Simulation summary

compound & symmetry & system & functional & computed band-gap energy [eV] & measured \\
\hline
Nb$_{2}$SnO$_{6}$ & C2/c, monoclinic & - & hybrid DFT (HSE06) & 2.66 & band gap = 2.4 eV \\
CoNi$_{4}$ & I4/m, tetragonal & (001) slab, 5.2 Å thick film & PBEsol+DMFT & 0.00 & - \\
Cs$_{2}$AuCuSe$_{2}$ & C2/m, monoclinic & (010) slab, 10.8 Å thick film & DFT (PBEsol) & 0.91 & - \\
ZrTeS$_{4}$ & C2/m, monoclinic & 2D slab, 2L & rVV10 & 1.11 & - \\
Zn$_{2}$OS & I$\bar{4}$2d, tetragonal & - & hybrid DFT (HSE06) & 2.48 & ZnO0.5S0.5 (alloy): band gap = 2.6 eV (film) \\
LaYO3 & R-3 & (0001) surface, 10.2 Å film & hybrid DFT (HSE06) & 2.84 & - \\
SrLaPt$_{2}$P$_{2}$ & P$\bar{3}$m1, trigonal & - & hybrid DFT (HSE06) & 0.00 & - \\
YZrPSe & R3m, rhombohedral & - & DFT (PBEsol) & 0.00 & - \\
FeCo$_{2}$ & C2/m, monoclinic & (110) slab, 13.6 Å thick film & HSEsol & 0.00 & - \\
ZrTiSi4 & Pmma & (110) surface, 7.6 Å film & hybrid DFT (HSE06) & 0.00 & - \\
K$_{2}$HgGeSe$_{4}$ & I$\bar{4}$2m, tetragonal & - & GW (G₀W₀@PBEsol) & 2.71 & - \\
BaS$_{3}$ (barium trisulfide) & Aea2, orthorhombic & (100) slab, 3.4 Å thick film & hybrid DFT (HSE06) & 2.11 & BaS3 (P-421m): band gap = 2.6 eV (film, 295 K, optical transmission) \\